Crystal  Symmetry  measured  Functional  V/N [Å³/atom]
LaTa3W3MoS14  P63/m  -  r2SCAN+rVV10  20.4
tetragonal strontium titanium oxide  -  volume = 11.84 Å³/atom (diffraction)  r2SCAN+rVV10  11.8
Li4Ge(C6H4O2N)(C6H4O3N)3·4H2O  P1, no. 1  -  r2SCAN+D4  9.8
Ag8Ru8O27  P-4m2, no. 115  -  r2SCAN+U  12.1
NdAc7O8Te4  P2_1/m, no. 11  -  r2SCAN meta-GGA  24.3
Hf3NiPt2  C2/c, no. 15  -  r2SCAN meta-GGA  17.8
MgGa2GeP4  I-4, no. 82  -  r2SCAN+rVV10  21.0
CuTa12Mo11O48  Cmmm, no. 65  -  r2SCAN+U  11.9
Sn5As6  R-3m, no. 166  -  r2SCAN meta-GGA  24.2
Lu4Hf3S12  C2/m  -  r2SCAN+D4  23.4
Ba3Fe2O7  I4/mmm, no. 139  -  r2SCAN+U  13.9
Sr2TiGeO6  Fm-3m, no. 225  -  HSE06 hybrid DFT  11.3
MgIn2Te4  R-3m  -  HSE06+D3  32.3
Ti2NS2  P-3m1, no. 164  -  r2SCAN meta-GGA  15.2
KHf2Ta6C4Se8  P-3m1, no. 164  -  r2SCAN meta-GGA  21.4
AgAlSeS  Pna2_1, no. 33  -  r2SCAN+rVV10  22.6
Sc2TaC2H2  R-3m, no. 166  -  r2SCAN meta-GGA  10.5
IrPt  P4/nmm, no. 129  -  r2SCAN meta-GGA  14.7
MgAs2  I4_122, no. 98  -  r2SCAN meta-GGA  24.2
CsSc3Pt2Sn  I4/mmm, no. 139  -  r2SCAN meta-GGA  26.3
NaBaLaSiO5  Ima2  -  r2SCAN meta-GGA  14.5
Ru4Rh5  I4/mmm, no. 139  -  r2SCAN meta-GGA  13.6
PtBr2F2  Cmmm  -  rev-vdW-DF2  19.2
NaSr3SbO6  R-3c  -  BEEF-vdW  15.2